{"compound": "MgHTe", "space_group": "C2/m", "method": "HSE06 hybrid DFT", "calculated minimum vertical gap between the valence and conduction bands [eV]": 3.68, "calculated Eg^SOC [eV]": 3.39, "calculated lowest direct energy gap with spin–orbit effects [eV]": 3.42}
{"compound": "AuAsTe", "space_group": "Pca2_1", "method": "HSE06 hybrid DFT", "calculated minimum vertical gap between the valence and conduction bands [eV]": 0.94, "calculated Eg^SOC [eV]": 0.71, "calculated lowest direct energy gap with spin–orbit effects [eV]": 0.92}
{"compound": "MgBiO2F", "space_group": "P4mm", "method": "r2SCAN meta-GGA", "calculated minimum vertical gap between the valence and conduction bands [eV]": 3.21, "calculated Eg^SOC [eV]": 2.50}
{"compound": "C6H8Cl2O4Pb2", "space_group": "P2_1/c", "method": "HSE06 hybrid DFT", "calculated minimum vertical gap between the valence and conduction bands [eV]": 5.10, "calculated Eg^SOC [eV]": 4.32, "calculated lowest direct energy gap with spin–orbit effects [eV]": 4.51}
{"compound": "Ba7SbSe5", "space_group": "Cmcm", "method": "HSE06 hybrid DFT", "calculated minimum vertical gap between the valence and conduction bands [eV]": 0.16}
{"compound": "CoCO3", "space_group": "R-3c", "method": "GW (G0W0@r²SCAN)", "calculated minimum vertical gap between the valence and conduction bands [eV]": 4.24, "calculated Eg^SOC [eV]": 4.10, "QP renormalization factor Z_VBM": 0.70, "quasiparticle weight at the conduction band minimum": 0.70}
{"compound": "AgScTe2", "space_group": "P-421m", "method": "HSE06 hybrid DFT", "calculated minimum vertical gap between the valence and conduction bands [eV]": 1.04, "calculated Eg^SOC [eV]": 0.91, "calculated lowest direct energy gap with spin–orbit effects [eV]": 0.95}
{"compound": "IrLi5O4", "space_group": "C2/m", "method": "HSE06 hybrid DFT", "calculated minimum vertical gap between the valence and conduction bands [eV]": 1.89}
{"compound": "Na2KCs3As2", "space_group": "P3m1", "method": "HSE06 hybrid DFT", "calculated minimum vertical gap between the valence and conduction bands [eV]": 0.91, "calculated Eg^SOC [eV]": 0.84}
{"compound": "Tl2CsF7", "space_group": "Cmmm", "method": "r2SCAN meta-GGA", "calculated minimum vertical gap between the valence and conduction bands [eV]": 2.70, "calculated Eg^SOC [eV]": 2.67}
{"compound": "MgTiSn(PO4)3", "space_group": "R3c", "method": "HSE06 hybrid DFT", "calculated minimum vertical gap between the valence and conduction bands [eV]": 2.48, "calculated Eg^SOC [eV]": 2.48}
{"compound": "RbBaPaS4", "space_group": "I4mm", "method": "HSE06 hybrid DFT", "calculated minimum vertical gap between the valence and conduction bands [eV]": 2.56, "calculated Eg^SOC [eV]": 2.07, "calculated lowest direct energy gap with spin–orbit effects [eV]": 2.36}
{"compound": "ThHTeI", "space_group": "R3m", "method": "HSE06 hybrid DFT", "calculated minimum vertical gap between the valence and conduction bands [eV]": 2.77, "calculated Eg^SOC [eV]": 2.30, "calculated lowest direct energy gap with spin–orbit effects [eV]": 2.49}
{"compound": "NaKRb2Cl4", "space_group": "Imma", "method": "HSE06 hybrid DFT", "calculated minimum vertical gap between the valence and conduction bands [eV]": 6.28, "calculated Eg^SOC [eV]": 6.24}
{"compound": "CaAl2Si2-type BaCd2As2", "space_group": "P-3m1", "method": "HSE06 hybrid DFT", "calculated minimum vertical gap between the valence and conduction bands [eV]": 0.98, "calculated Eg^SOC [eV]": 0.89, "measured": "band gap 0.4 eV (CaAl2Si2-type trigonal, ceramic, four-probe electrical resistivity versus temperature), band gap 0.73 eV (powder, photoluminescence)"}
{"compound": "Mn3Sb2O4I4", "space_group": "Cmce", "method": "HSE06 hybrid DFT", "calculated minimum vertical gap between the valence and conduction bands [eV]": 2.95, "calculated Eg^SOC [eV]": 2.88}
{"compound": "Mg(NO3)2·2H2O", "space_group": "P21/c", "method": "HSE06 hybrid DFT", "calculated minimum vertical gap between the valence and conduction bands [eV]": 5.55, "calculated Eg^SOC [eV]": 5.55}
{"compound": "CrFeCa2O5", "space_group": "Pnma", "method": "HSE06 hybrid DFT", "calculated minimum vertical gap between the valence and conduction bands [eV]": 2.99}
{"compound": "NbCu2CsTe4", "space_group": "Pna2_1", "method": "r²SCAN+rVV10", "calculated minimum vertical gap between the valence and conduction bands [eV]": 1.27, "calculated Eg^SOC [eV]": 1.12}
{"compound": "Ba3OsN3", "space_group": "P63/m", "method": "HSE06 hybrid DFT", "calculated minimum vertical gap between the valence and conduction bands [eV]": 0.54}
{"compound": "Bi2LaLi3S6", "space_group": "C2/m", "method": "HSE06 hybrid DFT", "calculated minimum vertical gap between the valence and conduction bands [eV]": 2.84, "calculated Eg^SOC [eV]": 2.06, "calculated lowest direct energy gap with spin–orbit effects [eV]": 2.32}
{"compound": "SrMoAsO6", "space_group": "P312", "method": "HSE06 hybrid DFT", "calculated minimum vertical gap between the valence and conduction bands [eV]": 2.15}
{"compound": "La2AsN", "space_group": "P4/nmm", "method": "HSE06 hybrid DFT", "calculated minimum vertical gap between the valence and conduction bands [eV]": 0.31, "calculated Eg^SOC [eV]": 0.23, "calculated lowest direct energy gap with spin–orbit effects [eV]": 0.23}
{"compound": "Eu2SeAt2", "space_group": "R-3m", "method": "HSE06 hybrid DFT", "calculated minimum vertical gap between the valence and conduction bands [eV]": 1.92}